| crystal | symmetry | system | measured | theory | remark | highest phonon wavenumber at q = 0 (without LO–TO splitting) [cm-1] |
|---|---|---|---|---|---|---|
| SrCaSn2O6 | Fm-3m | - | - | MACE-MPA-0 (machine-learned potential) | without LO-TO splitting | 799 |
| tetragonal Ni2PCl | P-4m2, #115 | (001)-plane biaxial strain: +3% | - | MACE-MPA-0 (machine-learned potential) | without LO-TO splitting | 357 |
| cubic aluminum phosphide | F-43m, #216 | at the lattice parameters of AlAs | unstrained AlP (zincblende, F-43m): zone-centre TO phonon 54.5 meV | GGA-PBE | without LO-TO splitting | 368 |
| trigonal ordered Hg0.5Zn0.5S | P3m1, #156 | +1.5% [11-20] uniaxial strain | - | SevenNet-l3i5 (machine-learned potential) | without LO-TO splitting | 308 |
| In4P3Sb | Amm2 | - | - | GFN1-xTB (tight binding) | without LO-TO splitting | 328 |
| monoclinic VW2Si6 | C2/m, #12 | - | - | PET-OMat-S (machine-learned potential) | without LO-TO splitting | 421 |
| WMoS2Se2 | P3m1 | -1.2% biaxial strain in the (0001) plane | - | GFN1-xTB (tight binding) | without LO-TO splitting | 426 |
| rhombohedral AlGaO3 | R3c, #161 | +3.6% (0001) biaxial strain, out-of-plane dimension fixed | - | DFT-LDA | without LO-TO splitting | 649 |
| InGaPSb | P3m1 | - | - | GGA-PBE | without LO-TO splitting | 294 |
| orthorhombic ordered Ge0.5Si0.5O2 | Cmmm, #65 | +2% (001) biaxial strain, out-of-plane dimension fixed | - | GGA-PBEsol | without LO-TO splitting | 823 |
| trigonal Pb2MgS2Se | P-3m1, #164 | (0001)-plane biaxial strain: +3% | - | GGA-PBE | without LO-TO splitting | 229 |
| cubic TaMnCoAl | F-43m, #216 | - | - | WC | without LO-TO splitting | 342 |
| Hg2SeTe | R3m | - | - | GGA-PBE | without LO-TO splitting | 149 |
| LiCaP | P-62m | +1% biaxial strain in the (0001) plane | - | GGA-PBEsol | without LO-TO splitting | 390 |
| alpha-cristobalite silica | - | - | highest zone-centre phonon 1196 cm⁻¹ (powder, infrared spectroscopy) | GGA-PBE | without LO-TO splitting | 1173 |
| trigonal ordered ZnSe0.5Te0.5 | P3m1, #156 | - | - | PBE+D3 | without LO-TO splitting | 213 |
| rock-salt ScN | Fm-3m | +1% biaxial strain in the (111) plane | ScN (Fm-3m): highest zone-centre phonon 340.7 cm⁻¹ (film, spectroscopic ellipsometry) | PET-MAD-S 1.6 (machine-learned potential) | without LO-TO splitting | 349 |
| CaCd2As2 | P-3m1 | - | - | PET-OMAD-S (machine-learned potential) | without LO-TO splitting | 188 |
| rhombohedral cadmium chloride | R-3m, #166 | [1-100], [0001] shear strain component = +4.5% | - | PBEsol+D3(BJ) | without LO-TO splitting | 238 |
| cubic AgSe3 | Im-3m, #229 | - | - | PET-OMat-S (machine-learned potential) | without LO-TO splitting | 134 |
| CuIn5Se8 | F-43m | - | - | GGA-PBEsol | without LO-TO splitting | 213 |
| cubic Pd2ZnBi | Fm-3m, #225 | - | - | GGA-PBE | without LO-TO splitting | 122 |
| orthorhombic Fe3CoPdCu | Amm2, #38 | - | - | EAM (force field) | without LO-TO splitting | 262 |
| orthorhombic InCu3O2 | Pmma, #51 | - | - | MACE-MPA-0 (machine-learned potential) | without LO-TO splitting | 576 |